Calculated properties

r²SCAN predicts that U$_{2}$AsN$_{2}$ [P-3m1] has a bulk modulus K of 133 GPa. MACE-MPA-0 (machine-learned potential) gives In$_{2}$CuMnS$_{4}$ [Amm2] a bulk modulus K of 51 GPa. SevenNet-0 (machine-learned potential) predicts that SrMnHgGa$_{2}$ [P4/mmm] has a bulk modulus K of 45 GPa. PET-OMat-S (machine-learned potential) gives BaPt$_{2}$BiSb [P2$_{1}$/m] a bulk modulus K of 78 GPa. PET-OMat-S (machine-learned potential) gives LaY$_{5}$Sb$_{6}$ [C2/m] a bulk modulus K of 54 GPa. PBEsol gives ordered Sn$_{0.5}$Ge$_{0.5}$ [Pmma] a bulk modulus K of 52 GPa. PET-OMat-S (machine-learned potential) predicts that Rb$_{2}$PbHfSe$_{4}$ [P2/m] (at the lattice parameters of K$_{2}$PbHfSe$_{4}$) has a bulk modulus K of 42 GPa. PET-OMAD-S (machine-learned potential) gives ordered Mg$_{0.75}$Hg$_{0.25}$S [P-43m] a bulk modulus K of 57 GPa. LDA gives Ba$_{2}$CdSeO$_{6}$ [Fm-3m] a bulk modulus K of 133 GPa. PBEsol gives SrMg$_{2}$Ag$_{2}$ [I4/mmm] a bulk modulus K of 45 GPa. PET-MAD-S 1.6 (machine-learned potential) gives RhPS [Pmn21] a bulk modulus K of 156 GPa. PBEsol gives CoRuAl [P3m1] a bulk modulus K of 193 GPa. PBEsol gives ScInPbCl$_{6}$ [P312] a bulk modulus K of 17 GPa. PET-OMat-S (machine-learned potential) predicts that MgCd$_{2}$HgS$_{4}$ [P3m1] (at the lattice parameters of MgCd$_{2}$HgSe$_{4}$) has a bulk modulus K of 26 GPa. PET-OMat-S (machine-learned potential) gives Co$_{2}$Cu$_{3}$Fe$_{3}$ [Pm] a bulk modulus K of 160 GPa. MACE-MPA-0 (machine-learned potential) gives TiCoCu [I4mm] a bulk modulus K of 172 GPa. BEEF-vdW gives ordered Mg$_{0.25}$Hg$_{0.75}$Te [P-43m] a bulk modulus K of 30 GPa. r²SCAN gives YLuBi$_{2}$ [P4/mmm] a bulk modulus K of 59 GPa. Stillinger-Weber (force field) predicts that Cd$_{3}$ZnS$_{3}$Te [P3m1] has a bulk modulus K of 70 GPa. r²SCAN predicts that CrRuCo$_{4}$Al$_{2}$ [R-3m] has a bulk modulus K of 212 GPa. PET-OMat-S (machine-learned potential) gives CaMgCo$_{2}$Si$_{2}$ [P-3m1] a bulk modulus K of 84 GPa. PBEsol predicts that ordered Sr$_{0.25}$Ca$_{0.75}$O [Pm-3m] has a bulk modulus K of 109 GPa. PET-OMat-S (machine-learned potential) predicts that Ag$_{5}$Ni$_{3}$ [Amm2] has a bulk modulus K of 112 GPa. MACE-MPA-0 (machine-learned potential) gives Co3Pt2Pd2Ni [P-4m2] a bulk modulus K of 207 GPa. PBEsol gives TiMoAuAl$_{5}$ [Pmm2] a bulk modulus K of 137 GPa. HSE06 gives CuTi2Te4 [C2/m] a bulk modulus K of 51 GPa. Experiment gives MgTa2O6 (P42/mnm) a bulk modulus of 205.8 GPa (powder, high-pressure synchrotron X-ray diffraction). CHGNet 0.3.0+D3(BJ) (machine-learned potential) predicts that magnesium ditantalate [C2/m] has a bulk modulus K of 114 GPa. r²SCAN predicts that Ti2GaAl3 [R-3m] has a bulk modulus K of 122 GPa. PBEsol gives MgBe$_{3}$Se$_{4}$ [P-43m] a bulk modulus K of 69 GPa. B3LYP gives AuScO$_{2}$ [R-3m] (at the lattice parameters of AgScO$_{2}$) a bulk modulus K of 136 GPa. SevenNet-l3i5 (machine-learned potential) gives EuCu$_{2}$Al [R-3m] a bulk modulus K of 60 GPa. MACE-MPA-0 (machine-learned potential) gives YbAg$_{2}$P$_{2}$ [P-3m1] (at the lattice parameters of YbZn$_{2}$P$_{2}$) a bulk modulus K of 100 GPa.